Calculated properties

La3ZnIn2 (P4/mmm), +0.75% biaxial strain in the (001) plane by PBEsol → N(E) within ~0.2 eV of EF 0.874 states/eV per atom, ΔE vs. the undeformed cell 0.437 meV atom⁻¹, half-trace of the in-plane stress tensor (compression negative) 0.336 GPa
cubic cadmium(II) telluride, +2.25% shear strain between [001] and [110] by HSE06 → theoretical Eg^dir 1.457 eV; vs lab value: CdTe (F-43m): band gap = 1.4 eV (p-type electrode)
ordered In0.8Ga0.2As0.2Sb0.8 (Imm2), at 3 GPa by PBEsol → minimum optical phonon frequency ω_min at the Γ point (imaginary modes negative) 23.99 cm⁻¹
CsRbThPbS4 (P2/m) by HSE06 → theoretical E_gap 2.6 eV
W2GaC (R3m) by HSE06 (remark: without LO-TO splitting) → highest phonon wavenumber at q = 0 (without LO–TO splitting) 693 cm⁻¹
Li3Ta2BiO9 (P-3m1) by MACE-MPA-0 (machine-learned potential) → minimum optical phonon frequency ω_min at the Γ point (imaginary modes negative) -233.5 cm⁻¹
MoSnPtS6 (Cm) by rVV10 → N(E) within ~0.2 eV of EF 0.407 states/eV per atom, Hill shear modulus 21.51 GPa, VRH-averaged elastic modulus E 54.67 GPa, Poisson's ratio νH in the Hill approximation 0.271
Ti4AgAl5 (P4/mmm), on the lattice of Ni4AgAl5 by r2SCAN → N(E) within ~0.2 eV of EF 0.524 states/eV per atom
Pt3Au2 (P-3m1) by PET-MAD-S 1.6 (machine-learned potential) (remark: without LO-TO splitting) → highest phonon wavenumber at q = 0 (without LO–TO splitting) 150 cm⁻¹
HfTiSnO6 (P312), at 3 GPa by mTASK → theoretical Eg^dir 3.809 eV
Y2CoPtB (P4/mmm), +1.5% biaxial strain in the (110) plane by r2SCAN → minimum optical phonon frequency ω_min at the Γ point (imaginary modes negative) -25.08 cm⁻¹
ZrNi4Au (F-43m) by HSE06 → V/N 13 A^3/atom
PdAuIn2 (P-3m1) by HSE06 (remark: without LO-TO splitting) → highest phonon wavenumber at q = 0 (without LO–TO splitting) 191 cm⁻¹
cadmium thioindate (P-42m) by r2SCAN → V/N 26 A^3/atom; vs lab value: CdIn2S4 (Fd-3m): volume = 22.48 Å³/atom (diffraction)
ordered SrZr0.5Ti0.5N2 (P4mm) by TASK → theoretical E_gap 1.6 eV
Mn5Al (P4/mmm) by PET-OMat-S (machine-learned potential) → C44 123.4 GPa, Poisson's ratio νH in the Hill approximation 0.227, polycrystalline longitudinal sound velocity 5.910 km s⁻¹, transverse acoustic velocity vT in polycrystalline form 3.512 km s⁻¹, elastic-constant Debye temperature TD 510.1 K
ScGe2SbSe2S3 (Cm) by r2SCAN → heat of formation -0.7 eV atom⁻¹
Ca2CdSe2F2 (P-4m2) by LDA → Hill shear modulus 32.04 GPa, VRH-averaged elastic modulus E 83.36 GPa, C11 132.0 GPa, C12 30.18 GPa, C13 49.44 GPa
K2Li2TiSe4 (C222) by PBEsol → V/N 26 A^3/atom
PdSi (Cmcm) by PET-MAD-S 1.6 (machine-learned potential) → V/N 16 A^3/atom; vs lab value: PdSi (Pnma): volume = 14.65 Å³/atom (diffraction)
NaAgTe (Cmme) by TM → direction-averaged hole mass mh (harmonic mean) 0.813 mₑ
YAlGa (P-6m2) by r2SCAN+D3(BJ)-ATM → basal-plane ρλ 18.73 10⁻¹⁶ Ω m², out-of-plane (c-axis) ρλ product 12.04 10⁻¹⁶ Ω m²
Ba2LiAuAs2 (P-6m2) by HSE06 → minimum optical phonon frequency ω_min at the Γ point (imaginary modes negative) 58.84 cm⁻¹
BiTaS4 (I41/a) by r2SCAN → me* 0.51 mₑ